Computed values

crystal  space group  system  method  remark  result  experiment
Ba$_{3}$ZrTi$_{2}$O$_{9}$  #65  uniaxially strained by -0.8% along [100]  PBE  doubtful: the result may have an error that comes from the set-up or the analysis  m$_{e}$* 0.64 m0  -
WSSe  P-3m1  -  PBE+D3(BJ)  -  calculated energy gap 0.72 eV  WSSe (P3m1): optical gap = 1.9 eV (film, 1 layer, 0 K, photoluminescence)
MnFeNi6  Cmmm  -  RPBE  doubtful: it includes the strain energy of another functional's geometry  heat of formation -0.09 eV/atom  -
SbVTe$_{4}$  -  freestanding sheet, uniaxial strain of +1.5% in the sheet plane, transverse to the shortest primitive vector  PBE  -  mean density of states in a window of roughly ±0.2 eV centred on E$_{F}$ 0.493 states/eV per atom; DOS spin polarization near E$_{F}$ 28.28 %; max. atomic spin moment m$_{s}$ 1.312 Bohr magnetons; uniaxial stress (tension positive) 0.695 N/m  -
TiSnS$_{4}$  #156  -  LDA  -  calculated E$_{g}$^dir 0.485 eV  -
GeGa$_{2}$Te$_{4}$  #119  cell parameters taken from GeSb$_{2}$Te$_{4}$  PBEsol  -  mean density of states in a window of roughly ±0.2 eV centred on E$_{F}$ 0.642 states/eV per atom  -
CoPdNi  P-3m1  -  LDA (VWN)  -  mean density of states in a window of roughly ±0.2 eV centred on E$_{F}$ 1.265 states/eV per atom; DOS spin polarization near E$_{F}$ -70.53 %; max. atomic spin moment m$_{s}$ 1.781 Bohr magnetons  -
In$_{2}$GeSiO$_{7}$  #8  -  MACE-MPA-0 (machine-learned potential)  -  frequency of the lowest Γ-point optical mode (negative values denote imaginary frequencies) 96.11 1/cm  -
ScRh$_{6}$C$_{2}$Se$_{2}$  #6  -  PBE  doubtful: it includes the strain energy of another functional's geometry  heat of formation -0.14 eV/atom  -
zinc-blende GaP  -  -  PET-OMat-S (machine-learned potential)  -  Vickers hardness (empirical model) 7.539 GPa; longitudinal sound velocity v$_{l}$ (polycrystalline) 5.946 km/s; aggregate shear-wave velocity V$_{S}$ 3.530 km/s; Debye temperature Θ$_{D}$ from the average sound velocity 422.7 K  Knoop hardness = 950 kgf/mm², or 9.32 GPa (zinc-blende), longitudinal speed of sound = 6.32 km/s (298 K), transverse speed of sound = 3.75 km/s, Debye temperature = 456 K (zincblende)
Ge$_{3}$Si  #115  [100]–[001] shear strain: +1.5%  PBE  -  frequency of the lowest Γ-point optical mode (negative values denote imaginary frequencies) 85.30 1/cm  -
PbTe  #63  -  LDA  -  atomic volume 31.7 Å³ per atom  PbTe (Fm-3m): volume = 33.73 Å³/atom (diffraction)
VNb2TaO8  P2/m  -  PBEsol  -  mean density of states in a window of roughly ±0.4 eV centred on E$_{F}$ 0.461 states/eV per atom; DOS spin polarization near E$_{F}$ 32.30 %; max. atomic spin moment m$_{s}$ 1.744 Bohr magnetons  -
FeAsS  P21/c  -4.5% biaxial strain in the (100) plane  RPBE  doubtful  m$_{e}$* 1.95 m0  -
LuBiTi2O6  P4/mmm  at 6 GPa  LDA  -  volume change -2.776 %  -
jacutingaite (Pt$_{2}$HgSe$_{3}$)  -  -  LDA  -  atomic volume 20.2 Å³ per atom  Pt2HgSe3 (C2/m): volume = 23.82 Å³/atom (diffraction)